DFT results

1. Pr₃Ga₃Ge₂O₁₀S₃ (P-62c): AM05 volume 15.5 Å³/atom
2. Re3B (Cmcm): RPBE formation energy -0.20 eV/atom
3. Cs₃As (cesium arsenide) (P6₃cm): HSE06 hybrid DFT formation energy -0.30 eV/atom
4. HgCl2 (Pnma): r2SCAN meta-GGA volume 28.2 Å³/atom; vs experiment: volume 27.37 Å³/atom (diffraction)
5. InI (indium(I) iodide) (Cmcm): r2SCAN+D4 static dielectric constant 47.2; vs experiment: static permittivity 26 (orthorhombic, 298 K)
6. matlockite-type barium fluorochloride: optB86b-vdW bulk modulus 48 GPa; vs experiment: bulk modulus 45 GPa (powder, high-pressure X-ray diffraction)
7. diopside (calcium magnesium metasilicate): BEEF-vdW bulk modulus 100 GPa; vs experiment: bulk modulus 111.8 GPa (pyroxene, 300 K, isothermal)
8. Mg2Pb (Fm-3m): r2SCAN0 Debye temperature 287 K; vs experiment: Debye temperature 274 K
9. cerium ruthenium phosphide CeRu₄P₁₂ (Im-3): r2SCAN meta-GGA formation energy -0.77 eV/atom
10. L12 LaPd₃: SCAN lattice constant a 4.186 Å; vs experiment: a = 4.234 Å (diffraction)
11. rhombohedral bismuth telluride: r2SCAN+rVV10 static dielectric constant 74.1; vs experiment: static permittivity 290 (in the basal plane)
12. Pb₂NbO₂(SeO₃)₂Cl (P2₁): optB88-vdW formation energy -1.61 eV/atom